r2SCAN run on Sr6Mg2N (Fm-3m, No. 225) finished: unit-cell parameter a = 11.09 angstrom
PBEsol run on Sc2AsSe (P6_3/mmc, No. 194) finished: formation energy from the elements = -1.61 eV/atom
PBEsol run on Y4AgAl3, film, in (110) orientation,, ca. 10 Å thick, outermost aluminum exchanged for gallium finished: average nearest-neighbor distance ⟨dNN⟩ = 3.004 angstrom, thickness d from the bottommost to the topmost atom = 7.765 angstrom, shortest interatomic distance between a substituted site and the remainder of the film = 3.016 angstrom
AM05 run on PtPd8Sn2, film, in (001) orientation,, ~12 Å thick, indexed on the ordered crystal's axes finished: theoretical E_gap = 0.00 eV
LDA run on mitrofanovite Pt3Te4 (R-3m, No. 166), B substituting for Te (site 2 of 2), 1-in-16 replacement (remark: doubtful: it includes the strain energy of another functional's geometry) finished: energy of substitution = 2.17 eV
HSE06 run on CuInSbS4 (Imma) finished: theoretical E_gap = 0.00 eV
r2SCAN run on SrCuP (P6_3/mmc, No. 194) finished: unit-cell parameter a = 4.106 angstrom, lattice constant c = 8.517 angstrom; vs experimental value: a = 4.146, c = 8.376 Å (X-ray diffraction)
r2SCAN run on K2H6PbO6 (R-3), Se substituting for O, 1 in 24 finished: energy of substitution = 2.70 eV
r2SCAN run on Hg2Zn5S6Se (P1, No. 1), neutral Hg vacancy (next to 4 S), 28 atoms per supercell finished: mean radial displacement of the defect's first coordination shell (positive outward) = -0.141 angstrom, maximum displacement of a host atom from its unrelaxed position = 0.224 angstrom
HSE06+D3 run on SnPt3S2Se6 (Pm), sheet, 2 layers finished: theoretical minimum direct band gap = 1.614 eV
vdW-DF3-opt1 run on NbPd7 (I4/mmm, No. 139), (100) surface, 9.8 Å thin film finished: mean density of states in a window of roughly ±0.2 eV centred on EF = 0.700 states/eV per atom
r2SCAN run on Cd3S2Se (Immm, No. 71), neutral O at an interstitial site, 30-atom host supercell, chemical potentials taken from the elemental phases finished: formation energy = -0.75 eV
r2SCAN+rVV10 run on Sc2VRh5B2 (P4/mbm, No. 127), Mo substituting for vanadium, 1-in-4 replacement (remark: doubtful: it includes the strain energy of another functional's geometry) finished: energy of substitution = 1.35 eV
PBEsol run on BaVS3 (C222_1, No. 20), (110) surface, 11.4 Å thin film finished: mean density of states in a window of roughly ±0.2 eV centred on EF = 0.645 states/eV per atom, degree of spin polarisation around EF = 69.31 %, largest atomic spin magnetic moment = 0.663 Bohr magnetons
WC run on CuInS2, film, in (010) orientation,, slab thickness of about 8 Å, indexed in the ordered cell, S atoms nearest the surface replaced with Te finished: electron affinity = 4.13 eV
OFR2 run on ScFeCo2C (P4/mmm, No. 123) finished: mean density of states in a window of roughly ±0.4 eV centred on EF = 0.565 states/eV per atom, degree of spin polarisation around EF = -14.12 %, largest atomic spin magnetic moment = 0.718 Bohr magnetons
PBEsol run on CdInSbS (R3m, No. 160) finished: formation energy from the elements = -0.29 eV/atom
LDA run on Ta2V3Ni (R-3m, No. 166), neutral Ta-on-vanadium antisite defect, 24 atoms per supercell finished: mean density of states in a window of roughly ±0.4 eV centred on EF = 1.120 states/eV per atom
SevenNet-l3i5 (machine-learned potential) run on Ca4RuO6 (R-3c) finished: Hill shear modulus = 42.50 GPa, VRH-averaged elastic modulus E = 112.7 GPa, C11 = 141.9 GPa, C12 = 80.89 GPa, C13 = 75.76 GPa, C33 = 245.0 GPa
PBEsol+DMFT run on α-Sr2CuB2O6 finished: long-time d-shell moment in the paramagnet (maximum over sites) = 0.825 Bohr magnetons, largest equal-time local magnetic moment of any d shell = 0.926 Bohr magnetons
MACE-MPA-0 (machine-learned potential) run on BeCdPb2As4 (I-42m, No. 121) finished: bulk modulus = 54 GPa
PBEsol run on MnCo4Ni8 (C2/m, No. 12), (100) surface, 11.7 Å thin film finished: surface energy per unit area = 2.95 J/m2
PBEsol run on Cs2Mg2KTlTe4 (Cm) finished: V/N = 40.5 Å^3/atom
PBEsol run on BeZnS2 (Pmn2_1, No. 31) (remark: doubtful) finished: direction-averaged hole mass mh (harmonic mean) = 0.710 m0